Simulation summary

PBE gives Si2GeSn (P-4m2) (-0.75% biaxial strain in the (001) plane) a V/N of 25 A^3/atom.
BLYP+D3(BJ) predicts that TlGa3AlSb5 (R3m) has a V/N of 31 A^3/atom.
PBEsol predicts that Sr2FeO3Cl (P4/nmm) (uniaxial strain ε = -1.5% along [110]) has a largest on-site spin moment of 3.457 μB, an E_strain of 1.952 meV/atom and a σ (uniaxial, tension positive) of -2.383 GPa. Experiment gives unstrained Sr2FeO3Cl (P4/nmm) an ordered moment of 3.929 μB (for Fe, 4 K, neutron powder diffraction).
PBE predicts that MnNiC2O6 (R-3) has a V/N of 10 A^3/atom.
PBE gives SrPbTi2O6 (Pmm2) a ρ of 5.816 g/cm³, an average nearest-neighbor distance ⟨dNN⟩ of 1.996 Å, a unit-cell parameter a of 3.821 Å, a unit-cell edge length b of 7.681 Å, a unit cell dimension c of 4.734 Å and an average distance from the Ti site to its 6 nearest neighbors of 2.112 Å.
PBEsol gives InAl3PAs3 (Pm) a shortest center-to-vertex distance in the Al coordination polyhedron of 2.398 Å and a longest Al bond length in the first coordination shell of 2.489 Å.
r2SCAN gives AgGeAs (P4_2/mmc) (remark: doubtful: it includes the strain energy of another functional's geometry) a formation energy from the elements of 0.4 eV per atom.
SevenNet-0 (machine-learned potential) gives beta-Mg3As2 (P-3m1) a bulk modulus B of 52 GPa.
PBE predicts that GaAlN2 (P3m1) (remark: doubtful: it includes the strain energy of another functional's geometry) has a formation energy from the elements of -0.8 eV per atom.
r2SCAN predicts that Si4C3Ge (Cm) (remark: doubtful: it includes the strain energy of another functional's geometry) has a formation energy from the elements of 0.6 eV per atom.
PBE gives BeZnO2 (P3m1) (+0.75% (0001) biaxial strain) a V/N of 10 A^3/atom.
HSE06 gives a sheet of Zr4SSe7 an electron affinity χ of 5.0 eV.
SevenNet-l3i5 (machine-learned potential) gives Cu6PdSn (P4/mmm) a V/N of 14 A^3/atom.
PET-OMat-S (machine-learned potential) gives LaMn4In8 (I4/mmm) a formation energy from the elements of -0.1 eV per atom.
PET-MAD-S 1.6 (machine-learned potential) gives WMoN2 (P3m1) (+0.5% (0001) biaxial strain) a V/N of 10 A^3/atom.
optB88-vdW gives RuBr3 (P6_3/mcm) a density of states N(E) averaged over approximately EF ± 0.2 eV of 0.733 states/eV per atom.